Bi1 O3 Y3 (C2/m) | r2SCAN meta-GGA | mean atomic volume: 18.8 Å³ per atom
HfRhP (Pnma) | r2SCAN meta-GGA | mean atomic volume: 14.9 Å³ per atom
V5Ga (Cmmm) | r2SCAN meta-GGA | mean atomic volume: 13.7 Å³ per atom
Au1 Bi2 Sm1 (P4/nmm) | r2SCAN+rVV10 | mean atomic volume: 26.1 Å³ per atom
Pd2 Pt3 Ti4 (C2/m) | r2SCAN meta-GGA | mean atomic volume: 15.4 Å³ per atom
hcp Pb (P63/mmc) | r2SCAN meta-GGA | mean atomic volume: 30.9 Å³ per atom [experiment: volume 29.31 Å³/atom (diffraction)]
Ag5Cu3HP4O16 (C2/c) | r2SCAN meta-GGA | mean atomic volume: 11.9 Å³ per atom [experiment: volume 11.91 Å³/atom (293 K, diffraction)]
Ni3ZnSi2 (P6/mmm) | r2SCAN meta-GGA | mean atomic volume: 12.9 Å³ per atom
BNH2F2 (Cmc21) | r2SCAN+rVV10 | mean atomic volume: 7.6 Å³ per atom
C6H8O4 (P-1) | r2SCAN+rVV10 | mean atomic volume: 8.6 Å³ per atom [experiment: volume 9.30 Å³/atom (150 K, diffraction)]
C1 N1 Ti6 (P-31c) | r2SCAN meta-GGA | mean atomic volume: 14.1 Å³ per atom
Cs2 H3 O8 P1 Se1 (P21/c) | r2SCAN meta-GGA | mean atomic volume: 16.4 Å³ per atom
KTlGeF6 (P312) | r2SCAN meta-GGA | mean atomic volume: 18.7 Å³ per atom
C2 Cu1 Hf4 S1 (P-6m2) | r2SCAN meta-GGA | mean atomic volume: 15.2 Å³ per atom
Hf1 Pt6 V1 (P4/mmm) | r2SCAN meta-GGA | mean atomic volume: 15.5 Å³ per atom
Cs6 F4 S1 (Cmcm) | r2SCAN+rVV10 | mean atomic volume: 29.9 Å³ per atom
Ag1 Cl6 Na1 Rh1 (P-31c) | r2SCAN meta-GGA | mean atomic volume: 22.6 Å³ per atom
B2 Cr1 Mo2 (P4/mbm) | r2SCAN meta-GGA | mean atomic volume: 10.6 Å³ per atom
Mg3Cu2Zn9 (Immm) | r2SCAN meta-GGA | mean atomic volume: 15.3 Å³ per atom
As4 Ba3 Pt2 (C2/m) | r2SCAN+rVV10 | mean atomic volume: 26.1 Å³ per atom
Zr2In (P63/mmc) | r2SCAN meta-GGA | mean atomic volume: 22.4 Å³ per atom
CoNi2Ir (I-4m2) | r2SCAN meta-GGA | mean atomic volume: 11.8 Å³ per atom
YPd2Ga (Pnma) | r2SCAN meta-GGA | mean atomic volume: 18.2 Å³ per atom
Cu1 Ge2 La2 Pd1 (P-6m2) | r2SCAN meta-GGA | mean atomic volume: 22.7 Å³ per atom
Al6 Sr1 Zn2 (P4/mmm) | r2SCAN meta-GGA | mean atomic volume: 18.4 Å³ per atom
Zr3Ni4As4 (I-42m) | r2SCAN meta-GGA | mean atomic volume: 17.4 Å³ per atom
Pd3 S1 Se2 (P42/mbc) | r2SCAN meta-GGA | mean atomic volume: 19.2 Å³ per atom
Al2 Ge1 Pd6 (P42/mnm) | r2SCAN meta-GGA | mean atomic volume: 14.5 Å³ per atom
Ag2BiSbSe4 (Imma) | r2SCAN meta-GGA | mean atomic volume: 24.4 Å³ per atom
Al1 As1 Hf4 N2 (P-6m2) | r2SCAN meta-GGA | mean atomic volume: 15.5 Å³ per atom
CaFeF5 (P21/c) | r2SCAN+U | mean atomic volume: 14.2 Å³ per atom [experiment: volume 14.11 Å³/atom (diffraction)]
In3 Mo1 Pd12 (P4/mmm) | r2SCAN meta-GGA | mean atomic volume: 15.7 Å³ per atom